L21 ErAu2In: theory against experiment

Lattice constant a
- measured: 6.864 Å (Heusler type, 298 K, cubic cell doubled relative to CsCl cell)
- calculated, DFT-PBEsol: 6.887 Å

Volume
- measured: 20.21 Å³/atom (diffraction)
- calculated, DFT-r2SCAN: 20.5 Å³/atom
- calculated, DFT-PBEsol: 20 Å³/atom
- calculated, SevenNet-0 (machine-learned potential): 21.2 Å³/atom